Calculations on fluorite-type Al2Cu in Fm-3m with WC yield a density of states within about 0.2 eV of the Fermi level of 0.282 states/eV per atom and a mean Fermi velocity of 11.36 10⁵ m/s.

With r²SCAN, we obtain for a TaGe₂(0001) slab in P6₂22 (6.7 Å film) a density of states within about 0.2 eV of the Fermi level of 0.601 states/eV per atom.

With GGA-PBEsol, we obtain for MoGeSi in I4mm a density of states within about 0.2 eV of the Fermi level of 0.139 states/eV per atom.

With LDA, we obtain for the (10-10) surface of C14 HfAl2 in P63/mmc (13.5 Å film) a density of states within about 0.2 eV of the Fermi level of 0.454 states/eV per atom.

Calculations on a FeCoPt(112̄0) slab in P3m1 (5.3 Å film) with GGA-PBEsol yield a density of states within about 0.2 eV of the Fermi level of 1.063 states/eV per atom, a spin polarisation near the Fermi level of -55.92 % and a largest spin moment on one atom of 2.963 μB.

With GGA-PBEsol, we obtain for a thin film exposing the (110) face of AuCu (about 10 Å thick, with Ir for the outermost Au) (remark: doubtful) a density of states within about 0.2 eV of the Fermi level of 0.861 states/eV per atom.

With GGA-PBEsol, we obtain for Ni2GaAl2 in P3m1 a density of states within about 0.2 eV of the Fermi level of 0.269 states/eV per atom, a shear modulus (Hill average) of 89.92 GPa, a Young's modulus (Hill average) of 223.2 GPa, an elastic constant C11 of 258.4 GPa, an elastic constant C12 of 93.46 GPa and an elastic constant C13 of 68.44 GPa.

With PBE+D3(BJ), we obtain for a free-standing 2D crystal of 2H-TaS₂ in P6₃/mmc (4 layers) a density of states within about 0.2 eV of the Fermi level of 0.734 states/eV per atom.

Calculations on a free-standing 2D crystal of SnCuO₂ in P4mm (2 layers) with PBE+D3(BJ) (remark: doubtful) yield a density of states within about 0.2 eV of the Fermi level of 0.319 states/eV per atom.

Calculations on MoPt2-type VNi₂ with LDA yield a density of states within about 0.2 eV of the Fermi level of 0.807 states/eV per atom and a mean Fermi velocity of 3.661 10⁵ m/s.

Calculations on a CoPdNi(1 1 0) slab in I4mm (5.5 Å film) with GGA-PBE yield a density of states within about 0.2 eV of the Fermi level of 1.346 states/eV per atom, a spin polarisation near the Fermi level of -78.93 % and a largest spin moment on one atom of 1.986 μB.

With PW91, we obtain for a RhRu₂(101̄1) slab in P3̄m1 (11.0 Å film) a density of states within about 0.2 eV of the Fermi level of 1.327 states/eV per atom.

With r²SCAN, we obtain for AgAl in P3̄m1 (remark: doubtful) a density of states within about 0.2 eV of the Fermi level of 0.288 states/eV per atom and a mean Fermi velocity of 7.132 10⁵ m/s.

Calculations on fluorite-type ScH2 in Fm-3m with r2SCAN+rVV10 yield a density of states within about 0.2 eV of the Fermi level of 0.223 states/eV per atom and a mean Fermi velocity of 5.953 10⁵ m/s.

With LDA, we obtain for a free-standing 2D crystal of TaAsCl in R3m (2 layers) a density of states within about 0.2 eV of the Fermi level of 0.509 states/eV per atom.

With GGA-PBEsol, we obtain for a RuCoNiGe₆(1 1 0) slab in Imm2 (6.6 Å film) (remark: doubtful) a density of states within about 0.2 eV of the Fermi level of 0.432 states/eV per atom.

Measurements on LaMnSi (P4/nmm) find an ordered moment of 3.27 μB (powder, for Mn, 1.4 K, neutron diffraction). Calculations on LaMnSi in P4/nmm with GGA-PBEsol yield a density of states within about 0.2 eV of the Fermi level of 0.764 states/eV per atom, a spin polarisation near the Fermi level of -63.11 % and a largest spin moment on one atom of 1.806 μB.

Calculations on NbS₂ in R3̄m with LDA yield a density of states within about 0.2 eV of the Fermi level of 0.565 states/eV per atom and a mean Fermi velocity of 4.579 10⁵ m/s.

Calculations on a thin film exposing the (112̄0) face of MoC (about 7 Å thick, with Si for the outermost C) with GGA-PBEsol yield a density of states within about 0.2 eV of the Fermi level of 0.600 states/eV per atom.

With GGA-PBEsol, we obtain for a CoCu(112̄0) slab in P6̄m2 (4.9 Å film) a density of states within about 0.2 eV of the Fermi level of 1.152 states/eV per atom, a spin polarisation near the Fermi level of -65.03 % and a largest spin moment on one atom of 1.892 μB.

Experiment gives Ni (Fm-3m) an ordered moment of 0.6 μB (for Ni, reduced to saturation at 0 K). With GGA-PBEsol, we obtain for hexagonal close-packed Ni a density of states within about 0.2 eV of the Fermi level of 2.063 states/eV per atom, a spin polarisation near the Fermi level of -83.13 % and a largest spin moment on one atom of 0.678 μB.

With LDA, we obtain for AuInTe₂ in P3m1 a density of states within about 0.2 eV of the Fermi level of 0.228 states/eV per atom.

Calculations on a Si₃CSn₂(0 1 0) slab in Imm2 (11.8 Å film) with GGA-PBE (remark: doubtful) yield a density of states within about 0.2 eV of the Fermi level of 0.224 states/eV per atom.

With revPBE, we obtain for Ta₂TiC₃ in P3̄m1 a density of states within about 0.2 eV of the Fermi level of 0.307 states/eV per atom.